## CaMg2N2 (P-3m1)
PET-OMat-S (machine-learned potential) results
elastic constant C44: 86.54 GPa
ν (Hill average): 0.208
isotropic aggregate VP: 8.248 km/s
polycrystalline shear wave velocity: 5.005 km/s
elastic Debye temperature θD: 692.9 K

## tetragonal ordered In0.5Al0.5N (P-4m2), on the lattice of GaAlN2
PET-MAD-S 1.6 (machine-learned potential) results
elastic constant C44: 108.0 GPa
ν (Hill average): 0.391
isotropic aggregate VP: 8.034 km/s
polycrystalline shear wave velocity: 3.398 km/s
elastic Debye temperature θD: 515.9 K

## tetragonal nickel sulphide (P42/mmc), on the lattice of PtS
PET-OMat-S (machine-learned potential) results
elastic constant C44: 28.99 GPa
ν (Hill average): 0.213
isotropic aggregate VP: 4.554 km/s
polycrystalline shear wave velocity: 2.749 km/s
elastic Debye temperature θD: 339.0 K
measured: unstrained NiS (P63/mmc): Debye temperature = 373 K (calorimetric, low-temperature heat capacity)

## rhombohedral ordered InP0.6As0.4 (R3m)
GFN1-xTB (tight binding) results
elastic constant C44: 17.06 GPa

## rhombohedral YSc2Al2N5 (R-3m)
PET-OMat-S (machine-learned potential) results
elastic constant C44: 115.0 GPa

## trigonal Cd2BiAsSe6 (P31m)
PET-OMat-S (machine-learned potential) results
elastic constant C44: 2.89 GPa

## WMo3N4 (P-6m2)
MACE-MPA-0 (machine-learned potential) results
elastic constant C44: 194.9 GPa
ν (Hill average): 0.289
isotropic aggregate VP: 8.026 km/s
polycrystalline shear wave velocity: 4.370 km/s
elastic Debye temperature θD: 675.0 K

## tetragonal PbSnS2 (P4/mmm)
PET-OMat-S (machine-learned potential) results
elastic constant C44: 15.04 GPa
ν (Hill average): 0.296
isotropic aggregate VP: 3.820 km/s
polycrystalline shear wave velocity: 2.055 km/s
elastic Debye temperature θD: 230.4 K

## cubic ScGaO3 (Pm-3m)
PBE results
elastic constant C44: 76.07 GPa
ν (Hill average): 0.290
isotropic aggregate VP: 7.808 km/s
polycrystalline shear wave velocity: 4.246 km/s
elastic Debye temperature θD: 638.0 K

## tetragonal Co4Fe2AlGe (P4/nmm)
PET-OMat-S (machine-learned potential) results
elastic constant C44: 122.2 GPa
ν (Hill average): 0.310
isotropic aggregate VP: 6.118 km/s
polycrystalline shear wave velocity: 3.208 km/s
elastic Debye temperature θD: 471.0 K

## tetragonal KZn4As3 (P4/mmm)
PBEsol results
elastic constant C44: 10.29 GPa
ν (Hill average): 0.299
isotropic aggregate VP: 3.395 km/s
polycrystalline shear wave velocity: 1.819 km/s
elastic Debye temperature θD: 218.3 K

## Cu (Fm-3m)
r²SCAN results
elastic constant C44: 90.21 GPa
ν (Hill average): 0.344
isotropic aggregate VP: 5.109 km/s
polycrystalline shear wave velocity: 2.491 km/s
elastic Debye temperature θD: 368.4 K
measured: C44 = 75 GPa (from elastic measurements), Poisson's ratio = 0.343 (rolled), longitudinal speed of sound = 5010 m/s (298 K, rolled), transverse speed of sound = 2.25 km/s (torsion wave in bar), Debye temperature = 330 K (single crystal, from elastic constants, from literature single-crystal elastic constants)